{"compound": "(100) SrAgSF surface", "space_group": "P4/nmm", "system": "8.1 Å thin film", "method": "rev-vdW-DF2", "EA [eV]": 3.26}
{"compound": "(010) Pd2GeSi surface", "space_group": "Pmc21", "system": "6.3 Å thin film", "method": "PBE", "mean nearest-neighbour distance [Å]": 2.441, "film thickness measured between the outermost atomic centers [Å]": 5.111, "smallest interatomic separation [Å]": 2.364}
{"compound": "Fe4Co6MnNi5 intermetallic", "space_group": "Fmmm", "method": "MEAM (force field)", "bulk modulus K [GPa]": 200}
{"compound": "(111) bcc gold surface", "system": "13.1 Å thin film", "experiment": "Au (Fm-3m): mean surface energy = 1.37 J/m² (measurement temperature uncertain)", "method": "PBEsol", "specific surface energy [J/m^2]": 1.22}
{"compound": "Li9Al4 intermetallic", "space_group": "P-1", "system": "(100)-oriented surface, 8.7 Å thin film", "method": "PBE", "theoretical band-gap energy [eV]": 0.00}
{"compound": "TaMo3S6Se2", "space_group": "Pm", "system": "neutral vacancy on the sulfur sublattice (site 5 of 6), 24 atoms per supercell, pure elements as reference", "method": "optB88-vdW", "remark": "doubtful: it includes the strain energy of another functional's geometry", "E_form [eV]": 3.46}
{"compound": "Zn4S3Se", "space_group": "P3m1", "system": "arsenic on the sulfur site (site 3 of 3), 16.7% As doping", "method": "PBEsol", "theoretical widest band gap in the vicinity of the Fermi level [eV]": 0.226, "theoretical HOMO-LUMO gap [eV]": 0.000}
{"compound": "strontium magnesium oxide SrMgO2", "space_group": "Pnma", "system": "(001)-oriented surface, 5.7 Å thin film", "method": "PBE", "ionisation energy [eV]": 5.19}
{"compound": "wurtzite indium(III) arsenide", "space_group": "P63mc", "method": "r2SCAN", "theoretical HOMO-LUMO gap [eV]": 0.132}
{"compound": "silicon dioxide", "system": "(100)-cut slab, roughly 10 angstroms thick", "method": "PBE", "ionisation energy [eV]": 8.52}
{"compound": "MoC", "space_group": "P63/mmc", "system": "(10-10) surface, 5.0 Å film", "experiment": "MoC (phase not stated): work function = 3.8 eV", "method": "PBE", "workfunction [eV]": 4.51}
{"compound": "ZrPtGe", "space_group": "F-43m", "experiment": "ZrPtGe (Pnma): volume = 16.91 Å³/atom (295 K, diffraction)", "method": "PBEsol", "V/N [Å³ per atom]": 19.2}
{"compound": "Al4PAs3", "space_group": "Cm", "system": "(010) surface, 4.0 Å film", "method": "r2SCAN", "EA [eV]": 3.61}
{"compound": "WMoN", "space_group": "I41md", "method": "PBEsol", "V/N [Å³ per atom]": 11.9}
{"compound": "HfTiO4", "space_group": "P21/m", "method": "r2SCAN", "unit cell dimension a [Å]": 6.182, "b [Å]": 3.860, "c-axis length [Å]": 9.312}
{"compound": "In3As2Sb", "space_group": "Cm", "method": "MACE-MPA-0 (machine-learned potential)", "bulk modulus K [GPa]": 46}
{"compound": "W3MoS4Se4", "space_group": "P3m1", "system": "bismuth on the sulfur site (site 3 of 4), site fraction 1/12", "method": "PET-OMat-S+D3(BJ) (machine-learned potential)", "substitution energy [eV]": 2.46}
{"compound": "(0001) stannic oxide surface", "space_group": "P3221", "system": "8.3 Å thin film", "method": "PBEsol", "specific surface energy [J/m^2]": 0.54}
{"compound": "tantalum niobium carbide Ta5NbC3", "space_group": "Cm", "method": "PBEsol", "remark": "doubtful: it includes the strain energy of another functional's geometry", "heat of formation [eV/atom]": -0.60}
{"compound": "magnesium zinc oxide Mg3Zn2O5", "space_group": "C2/m", "system": "copper on the zinc site, site fraction 1/6", "method": "LDA", "net μ_spin per cell [Bohr magnetons]": 1, "largest single-site spin moment (m_max) [Bohr magnetons]": 0.574}
{"compound": "PbSbO2Cl", "space_group": "Cmcm", "system": "(100) surface, 8.5 Å film", "method": "PBEsol", "remark": "doubtful: it includes the strain energy of another functional's geometry", "specific surface energy [J/m^2]": 0.72}
{"compound": "gallium(II) telluride", "space_group": "R3m", "system": "ultrathin sheet, 4-layer slab", "method": "LDA", "remark": "doubtful", "EA [eV]": 4.53}
{"compound": "HfGeSi4N8", "space_group": "Pm", "method": "PBE", "remark": "doubtful: it includes the strain energy of another functional's geometry", "heat of formation [eV/atom]": -0.91}
{"compound": "(11-20) PdCoOSe surface", "space_group": "R3m", "system": "7.9 Å thin film", "method": "PBE", "workfunction [eV]": 4.96}
{"compound": "zirconium mononitride", "space_group": "I4/mmm", "system": "hafnium on the zirconium site, (001)-oriented, in-plane biaxial strain of -0.75%, 1 of 16 sites doped", "method": "PBE", "density of states N(E) averaged over approximately EF ± 0.4 eV [states/eV per atom]": 0.317}
{"compound": "indium gallium oxide InGaO3", "space_group": "R32", "experiment": "InGaO3 (β-Ga2O3 type, C2/m): band gap = 3.3 eV (approximate)", "method": "PBE", "theoretical widest band gap in the vicinity of the Fermi level [eV]": 1.385, "theoretical HOMO-LUMO gap [eV]": 1.385}
{"compound": "epsilon-gallium(II) selenide", "system": "indium on the gallium site (site 1 of 2), site fraction 1/16", "method": "PBE+D3(BJ)", "unit cell dimension a [Å]": 3.792, "c-axis length [Å]": 15.92, "⟨dNN⟩ (dopant site, 4-fold coordination) [Å]": 2.612, "per-atom volume change ΔV/V0 [%]": 1.206}
{"compound": "(110) B2 RuTi surface", "space_group": "Pm-3m", "system": "8.7 Å thin film", "method": "PBE", "specific surface energy [J/m^2]": 2.54}
{"compound": "Ga3Al2PSb3As", "space_group": "Cm", "method": "PBE", "remark": "doubtful: the gap is so narrow that the bands may be inverted", "electron effective mass m* [m_0]": 0.04}
{"compound": "Fe3CoPdNi intermetallic", "space_group": "Amm2", "system": "(010)-oriented surface, 3.6 Å thin film", "method": "r2SCAN+rVV10", "density of states N(E) averaged over approximately EF ± 0.2 eV [states/eV per atom]": 0.716, "spin polarization near EF [%]": -66.71, "largest single-site spin moment (m_max) [Bohr magnetons]": 3.139}
{"compound": "(010) CuInSeS surface", "space_group": "Cc", "system": "4.0 Å thin film", "method": "PBEsol", "ionisation energy [eV]": 5.41}
{"compound": "(001) aluminum orthophosphate surface", "space_group": "P21", "system": "13.5 Å thin film", "method": "WC", "EA [eV]": 3.33}